Computed values

Compound; Space group; Case; Functional; Remark; Result; experiment
InBiS3; P2_1/m, No. 11; -; hybrid DFT (HSE06); -; theoretical minimum direct band gap 2.318 eV; InBiS3 (Pnma): band gap = 1.3 eV (film, 500 nm, optical absorption)
InPtHfLi; F-43m, No. 216; -; DFT (r2SCAN); -; theoretical minimum direct band gap 2.031 eV; -
CsSbSe2; R3m, No. 160; -; DFT-LDA; doubtful: it includes the strain energy of another functional's geometry; formation energy per atom -0.68 eV per atom; -
TaAlPb2O6; Pmm2, No. 25; -; DFT (PBEsol); -; "unit-cell parameter a 3.943 angstrom; b-axis lattice constant 7.814 angstrom; unit cell dimension c 3.945 angstrom; ρ_calc 9.815 g/cc; mean NN distance 2.071 angstrom"; -
RuMoTaV; P4mm, No. 99; -; DFT (r2SCAN); -; formation energy per atom -0.31 eV per atom; -
BeCdO2; I-42d; -2% uniaxial strain along [100]; DFT (r2SCAN); -; average volume per atom 10.4 Å³ per atom; -
AlScNAs; R3m, No. 160; -; HISS; doubtful; theoretical minimum direct band gap 0.241 eV; -
BeCd6SeTe6; R3m; -; PET-OMat-S+D3(BJ) (machine-learned potential); doubtful: the cell is unstable against strain in DFT; "C11 12.00 GPa; C12 77.72 GPa; C13 31.10 GPa; C33 77.91 GPa; C44 10.41 GPa"; -
FePt3B2; Fmm2; -; AM05; -; net magnetization 0.43 Bohr magnetons per atom; -
Ge5SSe2Te2; Cm, No. 8; -; DFT-LDA; doubtful: it relaxed to a cell whose proportions differ from the given one's by over 8%; theoretical minimum direct band gap 0.295 eV; -
Al2GaAs3; Immm, No. 71; -; DFT-LDA; without LO-TO splitting; highest-frequency Γ mode without LO–TO splitting 247 cm-1; -
high-temperature hexagonal Al2BaO4; -; uniaxial [1-100] strain of +1.5%, laterally clamped; BLYP; -; theoretical minimum direct band gap 4.308 eV; unstrained Al2BaO4 (P63): band gap = 5.8 eV (approximate)
CaO; P63/mmc; -; DFT-LDA; -; "Hill-averaged shear modulus GH 36.66 GPa; Young's modulus E in the Hill approximation 98.34 GPa; total energy with respect to the NaCl-type structure 111.5 meV/atom; νH 0.341"; "CaO (Fm-3m): Young's modulus = 200 GPa (ceramic), Poisson's ratio = 0.21 (300 K, isotropic average from elastic moduli); CaO (rock salt, Fm-3m): shear modulus = 81.4 GPa (298 K, Hill average of single-crystal constants, ultrasonic pulse)"
rhombohedral NbKO3; R3m, No. 160; +0.8% equibiaxial strain in (11-20); DD-PBE0; -; theoretical bandgap energy 3.92 eV; -
Zn5Cd2MgS8; P3m1, No. 156; same cell size and shape as MgCd2Zn5Se8; SCAN0; -; theoretical minimum direct band gap 3.263 eV; -
CdTaHf; P4/nmm, No. 129; same cell size and shape as HfTaAg; DFT (PBEsol); -; "N(E) within ~0.2 eV of EF 0.686 states/eV per atom; directionally averaged bare plasma frequency 4.309 eV; ħω_p,ab 4.774 eV; Drude ħω_p (c-axis component) 3.185 eV; directionally averaged resistivity–mean free path product 12.33 10⁻¹⁶ Ω m²; (ρλ)_ab 10.25 10⁻¹⁶ Ω m²"; -
La2SeO; P4/mmm, No. 123; -; DFT (PBEsol); doubtful: the cell and its end members may not have kept one structure; LaSe–LaO mixing energy (Fm-3m endmembers as reference) 385.4 meV/atom; -
Cd5S2Se2Te; R3m; -; PET-OMat-S+D3(BJ) (machine-learned potential); without LO-TO splitting; highest-frequency Γ mode without LO–TO splitting 281 cm-1; -
CuSrCl4; I4/mcm, No. 140; -; DFT-LDA; not the ground state; maximum local spin moment 0.000 μ_B; -
NiCo2Ru2; P2/m, No. 10; (001) plane strained biaxially by -3%, remaining dimensions unchanged; CHGNet 0.3.0 (machine-learned potential); -; "strain energy Es 40.11 meV/atom; direction-averaged in-plane stress σip (positive for tension) -18.94 GPa"; -
BiOsBa2O6; R-3, No. 148; 1.5 GPa; hybrid DFT (HSE06); not the ground state; ΔV/V -1.040 %; -
CdLiCsO2; C2/m, No. 12; -; hybrid DFT (HSE06); -; theoretical minimum direct band gap 2.987 eV; -
Ag3SnF7; Cm; -; DFT (r2SCAN); -; "lowest zone-center optical phonon frequency (negative if imaginary) 28.07 cm-1; mean electronic dielectric constant ε∞ 2.981; zero-frequency electronic refractive index (directional average) 1.726"; -
AlMn4Nb; F-43m, No. 216; -; hybrid DFT (HSE06); without LO-TO splitting; highest-frequency Γ mode without LO–TO splitting 408 cm-1; -